Simulation summary

compound; space group; system; theory; remark; result; lab value
AuRhCuZn; F-43m, no. 216; -; SCAN+rVV10; doubtful: it includes the strain energy of another functional's geometry; formation energy -0.22 eV per atom; -
Y2In2Se5S; Cm, no. 8; uniaxial [001] strain of -3%; DD-RSH-CAM; -; calculated band gap 1.48 eV; -
ZnNbF6; P312, no. 149; -; SevenNet-l3i5 (machine-learned potential); -; "elastic constant C44 30.74 GPa; Poisson's ratio (Hill average) 0.303; longitudinal speed of sound in a polycrystal 3.869 km/s; transverse speed of sound in a polycrystal 2.058 km/s; elastic Debye temperature 283.5 K"; -
Al7As5Sb2; R3m, no. 160; pressurized to 6 GPa; PBEsol; without LO-TO splitting; highest zone-center phonon 411 cm⁻¹; -
CoO; Cmc21, no. 36; -; PBEsol; -; volume 10.5 Å³ per atom; CoO (Fm-3m): volume = 9.65 Å³/atom (diffraction)
MgZnSe2; R3m; -; SevenNet-l3i5 (machine-learned potential); -; volume 25.4 Å³ per atom; -
CrNi5; Cmmm, no. 65; -; HSE06; -; magnetic moment 1.31 μB per atom; -
Hf2RuAu; Fm-3m, no. 225; -; optB88-vdW; -; "density of states within about 0.2 eV of the Fermi level 0.791 states/eV per atom; mean Fermi velocity 4.777 10⁵ m/s; shear modulus (Hill average) 25.28 GPa; Young's modulus (Hill average) 72.27 GPa; elastic constant C11 182.4 GPa; elastic constant C12 164.5 GPa"; -
Al5N2P2As; Imm2, no. 44; same cell size and shape as Ga5N2P2As; r²SCAN; -; lowest optical phonon at the zone centre (negative if imaginary) 98.90 cm⁻¹; -
YInO3; Pnma; -; HSE06; -; calculated band gap 4.30 eV; YInO3 (P63cm): band gap = 3.8 eV (powder, diffuse reflectance edge)
Y2SnSe4; C2/m, no. 12; -; LDA; -; elastic Debye temperature 226.5 K; -
AgCd2GaSe4; I-42m, no. 121; -; r²SCAN; -; lowest optical phonon at the zone centre (negative if imaginary) 33.04 cm⁻¹; -
Ti2WAl; P4/mmm, no. 123; -; r2SCAN+rVV10; -; formation energy -0.30 eV per atom; -
ZrTe2; R-3m; -2.4% uniaxial strain along [11-20]; r2SCAN+rVV10; -; "density of states within about 0.2 eV of the Fermi level 0.241 states/eV per atom; mean Fermi velocity 4.737 10⁵ m/s"; -
HfCr2N; P4/nmm, no. 129; -; r²SCAN; -; formation energy -0.72 eV per atom; -
Ir2NiAg2; R-3m; -; PBEsol; -; bulk modulus 217 GPa; -